{"compound": "ScNiSi", "space_group": "Pnma", "method": "r²SCAN", "ρ [g/cc]": 4.95, "decomposition energy (negative if stable) [meV/atom]": -45, "E_coh [eV atom⁻¹]": 5.36, "DOS at the Fermi level [per eV per atom]": 0.43}
{"compound": "Ag2BeSiTe4", "space_group": "I-42m", "method": "HSE06+D3", "heat of formation [eV atom⁻¹]": -0.1}
{"compound": "Nb2O5", "space_group": "C2/m", "system": "(20-1) surface plane", "method": "r²SCAN", "molecular H2 adsorption energy (DFT, r2SCAN) [eV]": -0.06}
{"compound": "orthorhombic La2CoO4", "method": "HSE06", "atomic volume [A^3/atom]": 14, "observed": "volume 13.50 Å³/atom (diffraction)"}